DFT results

Ti2Ga (space group P63/mmc) (-3% biaxial strain in the (0001) plane) was studied in DFT-PBEsol, where its room-temperature resistivity equals 49.5 μΩ-cm. KH (space group #225) was studied in DFT-PBEsol, where its Poisson's ratio (Hill) equals 0.202, its longitudinal wave velocity of the polycrystalline aggregate equals 4.457 km s⁻¹, its transverse sound velocity vt of the polycrystalline aggregate equals 2.723 km s⁻¹ and its Debye temperature derived from elastic moduli equals 321.0 K. Within DFT (LDA), AgCu2Ni (space group #123) is found to have a min. optical phonon freq. at Γ (imag. as negative) of 135.2 cm-1. Experimentally, unstrained AlTi2C (MAX phase, P63/mmc) has a band gap of 0 eV (a metal, no gap). Within DFT-PBE, AlTi2C MAX phase (space group #194) (-2% (0001) biaxial strain) is found to have a computed E_gap of 0.00 eV. Within WC, GaAlP2 (space group #115) (remark: doubtful: it includes the strain energy of another functional's geometry) is found to have a formation energy referenced to the F-43m phases of GaP and AlP of 3.781 meV per atom. Within PBE+D3(BJ), HgNa2O2 (space group #139) (-4.5% (001) biaxial strain) is found to have an effective mass of electrons of 0.59 mₑ. As measured, CuSc (Pm-3m) has a volume of 17.26 Å³/atom (diffraction). Within PET-OMAD-S (machine-learned potential), CsCl-type CuSc is found to have a cell volume per atom of 16.5 Å3/atom. Hg2Pb (space group #191) was studied in DFT-PBEsol, where its electronic density of states near the Fermi level (within about 0.2 eV) equals 0.344 states/eV per atom, its avg. Fermi velocity vF equals 10.95 10⁵ m/s, its GH equals 6.23 GPa, its Young's modulus (Voigt–Reuss–Hill average) equals 17.99 GPa, its single-crystal elastic constant C11 equals 67.43 GPa and its single-crystal elastic constant C12 equals 61.34 GPa. Measurements on SiC (F-43m) find a volume of 10.35 Å³/atom (diffraction). Within revPBE+D3, 3C-SiC (space group #216) is found to have a cell volume per atom of 10.5 Å3/atom. Within GFN1-xTB (tight binding), GaIn3N4 (space group #166) is found to have a cell volume per atom of 13.4 Å3/atom. W3SnO8 (space group #71) was studied in DFT-PBEsol, where its cell volume per atom equals 11.5 Å3/atom. Within AM05, Re2Ta (space group #164) is found to have a ρλ perpendicular to the c-axis of 5.346 10⁻¹⁶ Ω m² and a ρλ along the c-axis of 6.789 10⁻¹⁶ Ω m².